First-principles data

[DFT-PBEsol] spinel ZnGa2O4, neutral O monovacancy (V_O), 28-atom supercell, referenced to the pure elements: formation energy = 4.94 eV
[PBE+D3(BJ)] P2Se3 (space group P21/c), sheet, 2 layers: cleavage energy = 0.40 J/m2
[DFT (LDA)] (0 1 0) orthorhombic VTiSi2 surface (space group Cmmm), film thickness 8.4 Å (remark: doubtful: it includes the strain energy of another functional's geometry): surface energy = 1.61 J/m2
[DFT-PBEsol] monoclinic Al2In2GaAs2Sb3 (space group Pm): energy of mixing from In4GaAs2Sb3 and Al4GaAs2Sb3 in the Cm structure = 4.105 meV/atom
[PET-MAD-S 1.6 (machine-learned potential)] (0 1 0) CrB-type ZrSi surface, film thickness 4.9 Å: surface energy = 1.95 J/m2
[DFT-r2SCAN] monoclinic InGa2Al2Sb5 (space group Cm): mean electron effective mass = 0.04 m_e
[DFT-PBEsol] trigonal Ag2CdTiO4 (space group P-3m1), substitutional Zr impurity at the Ti site (Zr_Ti), 1 of 4 replaced: substitution energy = -0.73 eV
[WC] BaTe, (110)-oriented film, thickness ~10 Å, Cd replacing the outermost Ba atoms: electron affinity = 5.28 eV
[DFT-r2SCAN] ZrO2, (010) film, about 8 Å thick: ionization energy = 3.83 eV
[vdW-DF2] (1 1 0) beta-MoNi4 surface, film thickness 8.1 Å: density of states within about 0.2 eV of the Fermi level = 1.378 states/eV per atom
[DFT-PBEsol] SnSi2Ge3 (space group P3m1), (11-20) surface, 6.1 Å film, hydrogen-capped: surface energy relative to the bulk and H2 molecules = 0.272 J/m²
[DFT-PBE] MgYRu (space group Cmcm), (010) surface, 4.5 Å film: density of states within about 0.2 eV of the Fermi level = 1.139 states/eV per atom
[HSE06@PBE] (11-20) wurtzite SnC surface, 10.7 Å thick hydrogen-passivated film: electron affinity = 2.23 eV
[rev-vdW-DF2] trigonal Si6GeSn5 (space group P3m1): computed gap between filled and empty levels = 0.000 eV
[DFT-PBE] (11-20) hexagonal AgAl surface (space group P-6m2), film thickness 6.0 Å: mean distance to the nearest neighbour = 2.660 Å, distance between the film's outermost nuclei = 4.176 Å, shortest distance between two atoms = 2.657 Å
[DFT-PBE] Pb8SeTe7 (space group C2/m), Sb substituting for Pb (site 2 of 4), 12.5% Sb: lattice constant a = 29.73 Å, lattice constant b = 4.594 Å, lattice constant c = 8.061 Å, mean distance from the doped site to its 6 nearest neighbours = 3.158 Å, change in volume per atom = -1.028 %
[AM05] orthorhombic Sr2PdO3 (space group Immm), substitutional Au impurity at the Pd site (Au_Pd), 1 of 5 replaced (remark: doubtful: it includes the strain energy of another functional's geometry): substitution energy = 1.08 eV
[DFT-r2SCAN] tetragonal Ni2B (space group I4/mcm): volume = 8.5 Å³/atom; vs experiment: volume = 8.82 Å³/atom (diffraction)
[Stillinger-Weber (force field)] tetragonal Zn6Te5Se (space group P-4m2): bulk modulus = 58 GPa
[SCAN] trigonal Pt2Si (space group P31m), neutral Pt-on-Si antisite (Pt_Si) (site 2 of 2), 27-atom supercell: density of states within about 0.4 eV of the Fermi level = 0.406 states/eV per atom
[DFT (LDA)] LaOI (space group P4/nmm), sheet, 1 layer: cleavage energy = 0.16 J/m2
[DFT-PBE] Ti2Pt2GeSi (space group R3m), neutral Ti-on-Pt antisite (next to 1 Ge, 3 Si and 4 Ti), 24-atom cell: net spin moment of the cell = 4 μB, largest spin moment on one atom = 1.003 μB
[DFT-PBE] orthorhombic TaNbW2Se8 (space group Pmm2): density of states within about 0.4 eV of the Fermi level = 0.379 states/eV per atom
[MACE-MPA-0 (machine-learned potential)] B2 ScAg (space group Pm-3m): volume = 20.4 Å³/atom; vs experiment: volume = 19.86 Å³/atom (diffraction)
[SevenNet-l3i5 (machine-learned potential)] (1 0 0) monoclinic HfZrO4 surface (space group P2_1), film thickness 15.3 Å: surface energy = 1.48 J/m2
[DFT-PBEsol] (0 0 1) rock-salt NbC surface (space group Fm-3m), film thickness 6.7 Å: mean distance to the nearest neighbour = 2.153 Å, distance between the film's outermost nuclei = 4.587 Å, shortest distance between two atoms = 2.076 Å
[DFT-PBEsol] (11-20) trigonal Cs2NaBr3 surface (space group P-3m1), film thickness 4.7 Å: electron affinity = 1.50 eV
[MACE-MPA-0 (machine-learned potential)] CuPt-type Ga2AsSb, substitutional Ge impurity at the As site (Ge_As), 1 of 7 replaced: substitution energy = 0.69 eV
[DFT-PBEsol] (1 0 0) tetragonal TiNbO4 surface (space group I-4m2), film thickness 7.8 Å (remark: doubtful: it includes the strain energy of another functional's geometry): surface energy = 0.67 J/m2
[r²SCAN+rVV10] HfTiSe2Te2 (space group P3m1), P substituting for Te (next to 3 Ti), 1 in 8 (remark: doubtful: it includes the strain energy of another functional's geometry): substitution energy = 1.03 eV
[DFT-r2SCAN] PtCu4 (space group Immm), neutral Pt-on-Cu antisite (next to 8 Cu and 4 Pt), 35-atom cell, Cu-rich (remark: doubtful: it includes the strain energy of another functional's geometry): formation energy = 0.42 eV
[r²SCAN+D3(BJ)] hexagonal TiMoS4 (space group P-6m2), substitutional N impurity at the S site (N_S) (next to 3 Ti), 1 of 16 replaced (remark: doubtful: the average over energy may be far from the value at the Fermi level itself, and can even change the other way): density of states within about 0.4 eV of the Fermi level = 0.170 states/eV per atom